{"formula": "BiSb3Te6", "sg": "R-3m", "xc": "HSE06", "computed E_gap [eV]": 0.57, "experimental value": "BiSb3Te6 (alloy, R-3m): band gap 0.17 eV (FTIR absorption edge)"}
{"formula": "Al2S3", "sg": "R-3c, No. 167", "xc": "GW (G₀W₀@r2SCAN)", "computed E_gap [eV]": 3.87, "experimental value": "Al2S3 (α, P61): band gap 4.1 eV (300 K)"}
{"formula": "InCsF3", "sg": "Fm-3m, No. 225", "xc": "an optimally tuned hybrid with spin-orbit coupling", "computed E_gap [eV]": 5.83}
{"formula": "HfNiBr6", "sg": "P-31c, No. 163", "xc": "HSE06", "computed E_gap [eV]": 3.72}
{"formula": "afwillite (Ca3Si2O6(OH)2·2H2O)", "xc": "r²SCAN", "computed E_gap [eV]": 5.46}
{"formula": "MoAs2O7", "sg": "P21/c, No. 14", "xc": "HSE06", "computed E_gap [eV]": 3.77}
{"formula": "Zr8Mo4O48AsP7", "sg": "P1, No. 1", "xc": "HSE06", "computed E_gap [eV]": 4.84}
{"formula": "Sn2HgMgAs4", "sg": "I-4, No. 82", "xc": "r2SCAN+rVV10", "computed E_gap [eV]": 0.17}
{"formula": "Nb2SrBa3O9", "sg": "P63/mmc, No. 194", "xc": "HSE06", "computed E_gap [eV]": 4.97}
{"formula": "RhBi24As7S48", "sg": "P1, No. 1", "xc": "HSE06", "computed E_gap [eV]": 1.61}
{"formula": "chalcopyrite GaLiTe2", "xc": "HSE06+D3", "computed E_gap [eV]": 2.42, "experimental value": "band gap 2.41 eV"}
{"formula": "Cd8Si8CSb15", "sg": "C2, No. 5", "xc": "HSEsol", "computed E_gap [eV]": 0.00}
{"formula": "LuBiO3", "sg": "R3c", "xc": "HSE06", "computed E_gap [eV]": 4.42}
{"formula": "Al2Nb3ZrC2", "sg": "Cm, No. 8", "xc": "r²SCAN", "computed E_gap [eV]": 0.00}
{"formula": "ZrHfO4", "sg": "Cmmm, No. 65", "xc": "HSEsol", "computed E_gap [eV]": 5.35}
{"formula": "SnZnTl2Se4", "sg": "I-42m, No. 121", "xc": "HSE06", "computed E_gap [eV]": 1.12}